Computed values

We ran MACE-MPA-0 (machine-learned potential) on AlPt3 (Pm-3m) and found that its speed of sound (longitudinal, polycrystalline) is 4.551 km/s, its speed of sound (shear waves, polycrystal) is 2.265 km/s and its Debye temperature (elastic) is 306.2 K.
When Al8AsB2P2Sb7 (Pm) is calculated with MACE-MPA-0 (machine-learned potential), the speed of sound (longitudinal, polycrystalline) is 4.988 km/s, the speed of sound (shear waves, polycrystal) is 2.591 km/s and the Debye temperature (elastic) is 296.1 K.
When In6Sc5Ti (Immm) is calculated with PBEsol, the speed of sound (longitudinal, polycrystalline) is 4.686 km/s, the speed of sound (shear waves, polycrystal) is 2.697 km/s and the Debye temperature (elastic) is 323.0 K.
When B1 yttrium monoantimonide is calculated with PBEsol, the speed of sound (longitudinal, polycrystalline) is 4.376 km/s, the speed of sound (shear waves, polycrystal) is 2.512 km/s and the Debye temperature (elastic) is 271.6 K.
When Co5Cr (Amm2) is calculated with PBEsol (remark: doubtful), the speed of sound (longitudinal, polycrystalline) is 6.745 km/s, the speed of sound (shear waves, polycrystal) is 3.803 km/s and the Debye temperature (elastic) is 579.3 K.
When TaMnCoGa (F-43m) is calculated with r2SCAN, the speed of sound (longitudinal, polycrystalline) is 5.888 km/s, the speed of sound (shear waves, polycrystal) is 3.345 km/s and the Debye temperature (elastic) is 473.4 K.
When Al3AsInPSb2 (Amm2) is calculated with PET-OMat-S (machine-learned potential), the speed of sound (longitudinal, polycrystalline) is 4.764 km/s, the speed of sound (shear waves, polycrystal) is 2.680 km/s and the Debye temperature (elastic) is 294.7 K.
When GePtRh (F-43m) is calculated with PET-OMat-S (machine-learned potential), the speed of sound (longitudinal, polycrystalline) is 4.577 km/s, the speed of sound (shear waves, polycrystal) is 2.286 km/s and the Debye temperature (elastic) is 301.1 K.
When IrBiS (P213) is calculated with PBEsol, the speed of sound (longitudinal, polycrystalline) is 4.491 km/s, the speed of sound (shear waves, polycrystal) is 2.516 km/s and the Debye temperature (elastic) is 311.2 K.
We ran PBEsol on Ga2Al2PSbAs2 (Pm) and found that its speed of sound (longitudinal, polycrystalline) is 5.256 km/s, its speed of sound (shear waves, polycrystal) is 2.996 km/s and its Debye temperature (elastic) is 345.9 K.
We ran PBEsol on CsNa2S3SeTa (Cm) and found that its speed of sound (longitudinal, polycrystalline) is 2.773 km/s, its speed of sound (shear waves, polycrystal) is 1.382 km/s and its Debye temperature (elastic) is 149.6 K.
When CoGa5Ir6 (Immm) is calculated with PBEsol, the speed of sound (longitudinal, polycrystalline) is 4.796 km/s, the speed of sound (shear waves, polycrystal) is 2.332 km/s and the Debye temperature (elastic) is 327.6 K.
When AuMnZn2 (I-4m2) is calculated with PBEsol, the speed of sound (longitudinal, polycrystalline) is 3.991 km/s, the speed of sound (shear waves, polycrystal) is 1.806 km/s and the Debye temperature (elastic) is 249.1 K.
We ran HSE06 on In4NbRh6Ti (I4/mmm) and found that its speed of sound (longitudinal, polycrystalline) is 5.027 km/s, its speed of sound (shear waves, polycrystal) is 2.492 km/s and its Debye temperature (elastic) is 329.1 K.
When cubic perovskite barium zirconium oxide is calculated with PBEsol, the speed of sound (longitudinal, polycrystalline) is 6.848 km/s, the speed of sound (shear waves, polycrystal) is 3.956 km/s and the Debye temperature (elastic) is 534.6 K. In the lab, it shows a Debye temperature of 544 K (from elastic constants, ultrasonic pulse echo).
When Ag3S6ScY2 (P31m) is calculated with PBEsol, the speed of sound (longitudinal, polycrystalline) is 4.605 km/s, the speed of sound (shear waves, polycrystal) is 2.040 km/s and the Debye temperature (elastic) is 246.3 K.
We ran PET-OMAD-S (machine-learned potential) on Al2B3InP3Sb3 (P31m) and found that its speed of sound (longitudinal, polycrystalline) is 5.768 km/s, its speed of sound (shear waves, polycrystal) is 3.371 km/s and its Debye temperature (elastic) is 410.9 K.
When AlGaLi2SeTe3 (P1) is calculated with PBEsol, the speed of sound (longitudinal, polycrystalline) is 3.414 km/s, the speed of sound (shear waves, polycrystal) is 1.762 km/s and the Debye temperature (elastic) is 193.9 K.
When Al2As4GaIn7P6 (C2) is calculated with PET-OMAD-S (machine-learned potential), the speed of sound (longitudinal, polycrystalline) is 4.691 km/s, the speed of sound (shear waves, polycrystal) is 2.548 km/s and the Debye temperature (elastic) is 290.0 K.
When Fe2Pd7 (Fmmm) is calculated with PBEsol, the speed of sound (longitudinal, polycrystalline) is 5.084 km/s, the speed of sound (shear waves, polycrystal) is 2.514 km/s and the Debye temperature (elastic) is 348.3 K.
We ran rigid-ion Morse (force field) on rock-salt burnt lime (Fm-3m) and found that its speed of sound (longitudinal, polycrystalline) is 7.797 km/s, its speed of sound (shear waves, polycrystal) is 4.389 km/s and its Debye temperature (elastic) is 608.9 K. As measured, it has a longitudinal speed of sound of 8.12 km/s (298 K), a transverse speed of sound of 4.92 km/s (298 K) and a Debye temperature of 654 K (lime, polycrystal, 298 K, from elastic constants, 98% dense).
We ran PBEsol on BiO4Se2Y3 (Amm2) and found that its speed of sound (longitudinal, polycrystalline) is 4.478 km/s, its speed of sound (shear waves, polycrystal) is 2.274 km/s and its Debye temperature (elastic) is 293.0 K.
When B4FeMn3 (Pm) is calculated with PBEsol, the speed of sound (longitudinal, polycrystalline) is 8.883 km/s, the speed of sound (shear waves, polycrystal) is 5.218 km/s and the Debye temperature (elastic) is 860.8 K.
We ran PBEsol on Al2Bi3Cs3GaH3 (R3) and found that its speed of sound (longitudinal, polycrystalline) is 2.799 km/s, its speed of sound (shear waves, polycrystal) is 1.611 km/s and its Debye temperature (elastic) is 172.9 K.
When BaO8Ru2 (C2/m) is calculated with PBEsol, the speed of sound (longitudinal, polycrystalline) is 3.055 km/s, the speed of sound (shear waves, polycrystal) is 1.523 km/s and the Debye temperature (elastic) is 201.1 K.
We ran MACE-MPA-0 (machine-learned potential) on AuNiSb (F-43m) and found that its speed of sound (longitudinal, polycrystalline) is 3.236 km/s, its speed of sound (shear waves, polycrystal) is 1.094 km/s and its Debye temperature (elastic) is 139.1 K.
We ran PBEsol on HgMgS4Se4Zn6 (Fmm2) and found that its speed of sound (longitudinal, polycrystalline) is 4.479 km/s, its speed of sound (shear waves, polycrystal) is 2.270 km/s and its Debye temperature (elastic) is 270.9 K.
When Li2Na2S3Se5V4 (Cm) is calculated with PBEsol, the speed of sound (longitudinal, polycrystalline) is 5.425 km/s, the speed of sound (shear waves, polycrystal) is 3.236 km/s and the Debye temperature (elastic) is 419.1 K.
When AlGa2HfZn3 (C2/m) is calculated with PBEsol, the speed of sound (longitudinal, polycrystalline) is 4.651 km/s, the speed of sound (shear waves, polycrystal) is 2.675 km/s and the Debye temperature (elastic) is 340.9 K.
When Mg3Sn3Ta2Zn3Zr (P-1) is calculated with r2SCAN, the speed of sound (longitudinal, polycrystalline) is 4.597 km/s, the speed of sound (shear waves, polycrystal) is 2.604 km/s and the Debye temperature (elastic) is 325.9 K.
When Al5CoNiTi4 (Pm) is calculated with PBEsol, the speed of sound (longitudinal, polycrystalline) is 7.163 km/s, the speed of sound (shear waves, polycrystal) is 4.183 km/s and the Debye temperature (elastic) is 558.8 K.
When AgPd3Si4Zn2 (C2) is calculated with PBEsol, the speed of sound (longitudinal, polycrystalline) is 5.074 km/s, the speed of sound (shear waves, polycrystal) is 2.434 km/s and the Debye temperature (elastic) is 322.2 K.